DFT results

Crystal & Space group & Case & lab value & Theory & Result \\
\hline
Bi4SOSe2Cl4 & Cm & +4.5% [001] uniaxial strain, lateral dimensions fixed & - & DD-RSH-CAM & calculated smallest valence-to-conduction band gap at the same k-point 2.682 eV \\
calcium beryllium phosphide (CaBe$_{5}$P$_{4}$) & P$\bar{3}$m1 & - & - & HSE06 hybrid DFT & calculated smallest valence-to-conduction band gap at the same k-point 2.159 eV; hole effective mass (harmonic mean over directions) 0.429 m_0 \\
ZrO2 & C2/m & on the lattice of TiO2 & unstrained ZrO2 (monoclinic, P21/c): smallest direct gap 5.3 eV (electron energy loss spectroscopy) & RS-DDH & calculated smallest valence-to-conduction band gap at the same k-point 6.301 eV \\
Ag$_{2}$AlSbTe$_{4}$ & I$\bar{4}$ & - & - & r2SCAN meta-GGA & calculated smallest valence-to-conduction band gap at the same k-point 1.113 eV \\
Ge$_{3}$S$_{4}$Sn & Pm & keeping the SnGe$_{3}$Se$_{4}$ lattice & Ge0.75Sn0.25S (Pnma): smallest direct gap 1.43 eV (nanostructure, diffuse reflectance) & DFT-LDA & calculated smallest valence-to-conduction band gap at the same k-point 1.383 eV \\
Cl$_{2}$F$_{4}$ScTl & C2/m & - & - & r2SCAN meta-GGA & calculated smallest valence-to-conduction band gap at the same k-point 2.486 eV \\
HgB2C8N8 & P-3m1 & -3% biaxial strain in the (0001) plane & - & MVS & calculated smallest valence-to-conduction band gap at the same k-point 5.506 eV \\
BaSrMgB2S6 & Cm & - & - & r2SCAN+D3(BJ)-ATM & calculated smallest valence-to-conduction band gap at the same k-point 2.111 eV \\
magnesium zinc oxide (Mg$_{4}$ZnO$_{5}$) & I4/mmm & - & - & r2SCANh & calculated smallest valence-to-conduction band gap at the same k-point 5.391 eV \\
HfSi5C6 & R3 & -3% biaxial strain in the (0001) plane & - & DSH & calculated smallest valence-to-conduction band gap at the same k-point 3.188 eV \\
lead mercury zinc sulfide (PbHgZn$_{2}$S$_{4}$) & R3m & keeping the CdHgZn$_{2}$S$_{4}$ lattice & - & HSE06 hybrid DFT & calculated smallest valence-to-conduction band gap at the same k-point 2.128 eV \\
ferruccite (BF$_{4}$Na) & - & P = 4.5 GPa & - & DFT-LDA & calculated smallest valence-to-conduction band gap at the same k-point 8.487 eV \\
Ge$_{2}$O$_{6}$Sn & P$\bar{3}$1m & - & - & HSE06 hybrid DFT & calculated smallest valence-to-conduction band gap at the same k-point 3.493 eV \\
Li2AgAsS4 & I-42m & +1.5% biaxial strain in the (100) plane & - & HSE03+SOC & calculated smallest valence-to-conduction band gap at the same k-point 2.670 eV \\
thallium gallium aluminum nitride (Tl$_{2}$GaAl$_{2}$N$_{5}$) & I$\bar{4}$m2 & - & - & HISS & calculated smallest valence-to-conduction band gap at the same k-point 1.562 eV \\
rutile O$_{2}$Sn & - & uniaxial strain ε = +2.4% along [001] & unstrained O2Sn (tetragonal, P42/mnm): band gap 3.6 eV & QSGW & calculated smallest valence-to-conduction band gap at the same k-point 3.696 eV \\
AlAs$_{2}$Ga$_{3}$P$_{2}$ & R3m & biaxially strained by +2% in the (11$\bar{2}$0) plane & - & DD-r2SCANH & calculated smallest valence-to-conduction band gap at the same k-point 1.792 eV \\
SrZnAsH & P3m1 & - & - & HSE06 hybrid DFT & calculated smallest valence-to-conduction band gap at the same k-point 2.116 eV \\
CdAlPSe & R3m & - & - & HSE06 hybrid DFT & calculated smallest valence-to-conduction band gap at the same k-point 2.359 eV \\
Br$_{2}$Cs$_{3}$I & P$\bar{3}$m1 & - & - & DFT (PBEsol) & calculated smallest valence-to-conduction band gap at the same k-point 3.882 eV \\
La$_{2}$O$_{5}$Se & Aem2 & - & - & TPSSh & calculated smallest valence-to-conduction band gap at the same k-point 4.623 eV \\
Li$_{2}$PSbSr$_{2}$ & P$\bar{6}$m2 & - & - & HSE06 hybrid DFT & calculated smallest valence-to-conduction band gap at the same k-point 1.785 eV \\
silver cadmium gallium selenide (AgCd$_{2}$GaSe$_{4}$) & I$\bar{4}$2m & - & AgCd2GaSe4 (Pmn21): band gap 1.7 eV (293 K, optical absorption edge) & optB88-vdW & calculated smallest valence-to-conduction band gap at the same k-point 0.224 eV \\
magnesium copper aluminum selenide (Mg$_{2}$CuAlSe$_{4}$) & I$\bar{4}$2m & biaxially strained by +3% in the (100) plane & - & DD-r2SCANH & calculated smallest valence-to-conduction band gap at the same k-point 3.145 eV \\
indium aluminum phosphide (In$_{5}$Al$_{2}$P$_{7}$) & R3m & - & - & DFT-LDA & calculated smallest valence-to-conduction band gap at the same k-point 0.982 eV \\
sodium gold carbide (NaAuC$_{2}$) & P4/mmm & - & - & HSE06 hybrid DFT & calculated smallest valence-to-conduction band gap at the same k-point 2.245 eV \\
potassium indium gallium hydride (K$_{2}$InGaH$_{4}$) & Amm2 & - & - & HISS & calculated smallest valence-to-conduction band gap at the same k-point 1.931 eV \\
Sn3S5Se & Cm & - & - & r2SCAN+D3(BJ) & calculated smallest valence-to-conduction band gap at the same k-point 1.534 eV \\
Sb$_{2}$SnTe$_{4}$ & R$\bar{3}$m & (0001) in-plane biaxial strain of +2.4%, no out-of-plane cell relaxation & - & DFT-LDA & calculated smallest valence-to-conduction band gap at the same k-point 0.264 eV \\
HfMgN$_{4}$TiZn & P2/m & (001) in-plane biaxial strain of +2.4%, no out-of-plane cell relaxation & - & r2SCAN meta-GGA & calculated smallest valence-to-conduction band gap at the same k-point 1.147 eV \\
CuAu-type CuInTe$_{2}$ & - & - & CuInTe2 (I-42d): band gap 0.95 eV & HSE06 hybrid DFT & calculated smallest valence-to-conduction band gap at the same k-point 0.826 eV \\
zinc-blende ZnS & F-43m & -1% biaxial strain in the (110) plane & unstrained ZnS (sphalerite, F-43m): band gap 3.6 eV (at Γ) & HSE06 hybrid DFT & calculated smallest valence-to-conduction band gap at the same k-point 3.404 eV \\